{"compound": "PbBa2F6", "space_group": "Immm", "system": "+1.6% biaxial strain in (010), no Poisson relaxation", "method": "DFT-HSE06", "remark": "without LO-TO splitting", "highest Γ-point phonon frequency [cm^-1]": 296}
{"compound": "IrSb", "space_group": "P6_3/mmc", "method": "DFT-r2SCAN", "remark": "without LO-TO splitting", "highest Γ-point phonon frequency [cm^-1]": 180}
{"compound": "Ti2WHfC4", "space_group": "R3m", "method": "DFT-HSE06", "density of states within about 0.2 eV of the Fermi energy [states/eV per atom]": 0.164}
{"compound": "LiNaSe2", "space_group": "P-6m2", "method": "BEEF-vdW", "ΔHf [eV per atom]": -0.86}
{"compound": "BiPt4Dy4Sb3", "space_group": "P-43m", "method": "DFT-PBEsol", "remark": "doubtful", "density of states within about 0.4 eV of the Fermi energy [states/eV per atom]": 1.997, "mixing energy relative to DyPtSb and DyPtBi in the F-43m structure [meV/atom]": -1.420}
{"compound": "Cu2CaSr3", "space_group": "P4/mmm", "method": "DFT-PBEsol", "frequency of the lowest Γ-point optical mode (negative values denote imaginary frequencies) [cm^-1]": 42.96, "phonon-limited basal-plane resistivity at 300 K [μΩ-cm]": 32.11, "phonon-induced electrical resistivity in the c direction at 300 K [μΩ-cm]": 26.52, "total EPC strength λ": 0.322, "electron MFP at 300 K [nm]": 6.369}
{"compound": "MgGeP2", "space_group": "I-42d", "method": "DFT-PBEsol", "ΔHf [eV per atom]": -0.30}
{"compound": "Au5Cu4", "space_group": "I4/mmm", "method": "DFT-PBEsol", "ΔHf [eV per atom]": -0.03}
{"compound": "Zn5S3Te2", "space_group": "R3m", "method": "PET-OMAD-S (machine-learned potential)", "bulk elastic modulus [GPa]": 61}
{"compound": "Zn2CdS3", "space_group": "P3m1", "system": "(11-20)-plane biaxial strain: +1.6%", "method": "Stillinger-Weber (force field)", "total energy per atom referenced to zero strain [meV/atom]": 4.499, "mean in-plane stress (negative in compression) [GPa]": 2.014}
{"compound": "Ge5SSe3Te", "space_group": "R3m", "method": "PET-OMat-S (machine-learned potential)", "remark": "without LO-TO splitting", "highest Γ-point phonon frequency [cm^-1]": 244}
{"compound": "SrLa2S2F4", "space_group": "I4/mmm", "system": "+1% biaxial strain in the (001) plane", "method": "PET-MAD-S 1.6 (machine-learned potential)", "frequency of the lowest Γ-point optical mode (negative values denote imaginary frequencies) [cm^-1]": 68.41}
{"compound": "RhNb3", "space_group": "Pm-3n", "method": "HSE12+SOC", "frequency of the lowest Γ-point optical mode (negative values denote imaginary frequencies) [cm^-1]": 115.0}
{"compound": "Zn2TiSb", "space_group": "I-4m2", "system": "using the ZrZn2Sb cell parameters", "method": "DFT-PBEsol", "density of states within about 0.2 eV of the Fermi energy [states/eV per atom]": 0.523, "⟨vF⟩ [10⁵ m/s]": 3.746, "Drude plasma energy ħω_p averaged over directions [eV]": 3.598, "Drude plasma frequency for light polarized in the basal plane [eV]": 3.890, "Drude plasma energy ħω_p along the c axis [eV]": 2.928, "orientation-averaged ρλ product [10⁻¹⁶ Ω m²]": 16.78}
{"compound": "Lu3Zr", "space_group": "Pm-3m", "system": "on the lattice of Sc3Zr", "method": "DFT-HSE06", "theoretical band gap [eV]": 0.00}
{"compound": "In2Mg2O5", "space_group": "R3m", "system": "under uniaxial strain of +3% in the [0001] direction, other dimensions fixed", "method": "DFT-HSE06", "theoretical direct gap Eg,dir [eV]": 3.054}
{"compound": "GaRh6Hf", "space_group": "P4/mmm", "method": "DFT (LDA)", "remark": "doubtful: it includes the strain energy of another functional's geometry", "ΔHf [eV per atom]": -0.50}
{"compound": "Pb4SnSe2Te3", "space_group": "R3m", "method": "HSEsol+SOC", "average volume per atom [Å³/atom]": 30.5}
{"compound": "Al3PdAg2Zr3", "space_group": "P-62m", "system": "using the Zr3Rh2PdAl3 cell parameters", "method": "BLYP", "density of states within about 0.2 eV of the Fermi energy [states/eV per atom]": 0.509}
{"compound": "AlInB2N4", "space_group": "Pm", "method": "PET-MAD-S 1.6 (machine-learned potential)", "average volume per atom [Å³/atom]": 9.0}
{"compound": "AuO2F6", "space_group": "P-1", "system": "at 4 GPa", "method": "r2SCAN+D3(BJ)-ATM", "average volume per atom [Å³/atom]": 11.5, "measured": "AuO2F6 (P-1) at ambient pressure: volume = 13.06 Å³/atom (diffraction)"}
{"compound": "HgCdO2", "space_group": "R-3m", "method": "DFT-PBEsol", "frequency of the lowest Γ-point optical mode (negative values denote imaginary frequencies) [cm^-1]": 86.63, "isotropic average of the lattice thermal conductivity tensor at 300 K [W m-1 K-1]": 9.371, "in-plane (⊥ c) lattice thermal conductivity at 300 K [W m-1 K-1]": 7.619, "average lattice thermal conductivity of the isotopically pure crystal at 300 K [W m-1 K-1]": 9.479}
{"compound": "Sc2Ga2BN5", "space_group": "Imm2", "method": "DFT-r2SCAN", "remark": "without LO-TO splitting", "highest Γ-point phonon frequency [cm^-1]": 882}
{"compound": "ZrSc2ZnN4", "space_group": "I-4", "method": "DFT-HSE06", "remark": "without LO-TO splitting", "highest Γ-point phonon frequency [cm^-1]": 705}
{"compound": "ZrTiGe", "space_group": "I4/mmm", "method": "vdW-DF-C09", "remark": "doubtful: it includes the strain energy of another functional's geometry", "ΔHf [eV per atom]": -0.53}
{"compound": "TaCo2Si2", "space_group": "I4/mmm", "method": "RPA@r2SCAN", "ΔHf [eV per atom]": -0.36}
{"compound": "AgIrHfSc", "space_group": "F-43m", "method": "DFT-r2SCAN", "theoretical band gap [eV]": 0.00}
{"compound": "Ag2Ga2STe3", "space_group": "P3m1", "method": "HSE06+D3(BJ)", "ΔHf [eV per atom]": -0.03}
{"compound": "Zn2PbSrO2S2", "space_group": "P3m1", "method": "r2SCAN+rVV10", "lattice parameter a [angstrom]": 3.853, "unit-cell parameter c [angstrom]": 11.82, "mass density [g/cm^3]": 5.700, "mean nearest-neighbor separation [angstrom]": 2.143}
{"compound": "Mo2Ge", "space_group": "P-31m", "method": "DFT-HSE06", "remark": "doubtful: it relaxed to a cell whose proportions differ from the given one's by over 8%", "average volume per atom [Å³/atom]": 18.3}
{"compound": "HI", "space_group": "Cmc2_1", "system": "1 GPa", "method": "rVV10", "frequency of the lowest Γ-point optical mode (negative values denote imaginary frequencies) [cm^-1]": 48.36}
{"compound": "La7YSe12", "space_group": "C2", "method": "DFT-PBEsol", "conduction-band effective mass [m_e]": 0.58}